First-principles data

HSE run on PdAl₃ (P2₁/m, #11) finished: density of states within about 0.4 eV of the Fermi level = 0.218 states/eV per atom
SOGGA run on Sc₃Rh₄Cu (R3̄m, #166) (remark: doubtful: it includes the strain energy of another functional's geometry) finished: formation energy = -0.73 eV per atom
HSE12 run on Cd2ZnSe3 (Imm2) finished: calculated smallest direct gap = 1.955 eV; vs experimental value: Cd2ZnSe3 (alloy, P63mc): band gap 1.99 eV (295 K, photoluminescence)
r²SCAN run on ZnGa₂SiAs₄ (I4̄2m, #121) finished: volume = 22.1 Å³ per atom
HSE run on Y₂Pt₃PdGe₄ (P4̄m2, #115), neutral Pt-site vacancy (4-fold site), 30-atom cell, μ_i = μ_i(pure element) (remark: doubtful: it includes the strain energy of another functional's geometry) finished: formation energy = 2.23 eV
vdW-DF2 run on Sr₄RhPt (C2/c, #15), (0 0 1) facet, 8.3-Å-thick slab finished: work function = 3.06 eV
HSE run on HfNb₂VC₄ (I4/mmm, #139), (1 0 0) facet, 6.6-Å-thick slab finished: calculated band gap = 0.00 eV
HSE run on In₆GaP₄As₃ (P1, #1), neutral In antisite on the P site (site 3 of 4), 28-atom host supercell finished: calculated gap between filled and empty levels = 0.000 eV
HSE run on Ta₂Ru₅Al₃ (P1̄, #2), Al-site Hg (site 1 of 2), substitution level 1/9 finished: substitution energy = 3.71 eV
rev-vdW-DF2+SOC run on SiN2 (Pa-3), Se substituting for N, 1 in 16 finished: net spin moment of the cell = 0.999 μB, largest spin moment on one atom = 0.291 μB, largest orbital moment on one atom, in size = 0.000 μB
rVV10 run on Sb₂AsS₂ (C2/m, #12), Sb-site Al (3-fold site), substitution level 1/12 finished: substitution energy = -0.12 eV
AM05 run on CdSnAsSb (Cc), Ag substituting for Cd, 1 in 8 (remark: doubtful: it includes the strain energy of another functional's geometry) finished: substitution energy = 0.75 eV
r2SCAN+D3(BJ) run on double perovskite MgLa₂ZrO₆ finished: volume = 13.1 Å³ per atom
HSE run on Ca2AgGa5 (P21/m), neutral Ag vacancy, 32-atom cell, from the pure elements (remark: doubtful: it includes the strain energy of another functional's geometry) finished: formation energy = 0.79 eV
WC run on La4Zn2In (R-3m) finished: density of states within about 0.2 eV of the Fermi level = 1.079 states/eV per atom
HSE run on Sr₂CuB₂O₆ (P2₁/c, #14), neutral O-site vacancy (site 2 of 3), 44-atom cell, μ_i = μ_i(pure element) (remark: doubtful: it includes the strain energy of another functional's geometry) finished: formation energy = 4.76 eV
r²SCAN run on A15 triniobium aluminide (Pm3̄n, #223), Al-site Li, 6.25% Li doping finished: lattice constant a = 5.183 Å, mean distance from the doped site to its 12 nearest neighbours = 2.938 Å, change in volume per atom = -0.073 %
r²SCAN run on La5Ru2Au (Fmmm), neutral Ru vacancy, 32-atom cell, from the pure elements finished: formation energy = 1.17 eV
HSE run on BaPtBi (P6̄m2, #187), Ba-site K, substitution level 1/8 finished: substitution energy = 2.01 eV
GGA-PBEsol run on CsLaTe₂ (R3̄m, #166), (112̄0) facet, 4.7-Å-thick slab finished: ionization energy = 4.80 eV
HSE run on barium cyanamide (R3̄c, #167), C-site Al, substitution level 1/12 finished: substitution energy = 3.92 eV
r²SCAN run on RhNi₄ (I4/mmm, #139) (remark: doubtful; without LO-TO splitting) finished: highest zone-center phonon = 284 cm⁻¹
GGA-PBEsol run on U2N2ICl (P4mm) (remark: doubtful: the cell and its end members may not have kept one structure) finished: energy of mixing from UNCl and UNI in the P4/nmm structure = 12.77 meV/atom
r2SCANh run on La₂NiPtO₆ (C2/m, #12), Ni-site Cu, substitution level 1/4 (remark: not the ground state) finished: calculated gap between filled and empty levels = 1.467 eV, net spin moment of the cell = 7 μB, largest spin moment on one atom = 1.694 μB
HSE run on ScAgGa, (100) film, about 9 Å thick ({11-20} on the underlying hexagonal axes), with Au for the outermost Ag finished: calculated band gap = 0.00 eV
r²SCAN run on YTi2Pd9 (P4/mmm), neutral Ti-on-Pd antisite (site 2 of 4), 24-atom cell finished: mean outward shift of the defect site's first shell of neighbours = 0.011 Å, largest shift of a host atom = 0.088 Å
HSE run on Co₄PdPt₂Mn₂ (C2/m, #12) (remark: doubtful: it includes the strain energy of another functional's geometry) finished: formation energy = -0.27 eV per atom
GGA-PBEsol run on AuAg₄In (P3m1, #156), (112̄0) facet, 7.4-Å-thick slab finished: surface energy = 0.90 J/m²
MS-PBEl run on Rb₂OsF₂Br₄ (C2/m, #12), Os-site Ta, substitution level 1/4 (remark: doubtful: it includes the strain energy of another functional's geometry) finished: substitution energy = -5.26 eV
GGA-PBEsol run on fluorite-type PtIn₂, Pt-site Si, 6.25% Si doping (remark: doubtful) finished: density of states within about 0.4 eV of the Fermi level = 0.353 states/eV per atom
HSE run on wolframite-type scandium tantalate, Sc-site Nb, substitution level 1/4 (remark: doubtful) finished: largest spin moment on one atom = 1.116 μB
r²SCAN run on NbWS₃Te (Pm, #6) finished: density of states within about 0.4 eV of the Fermi level = 0.421 states/eV per atom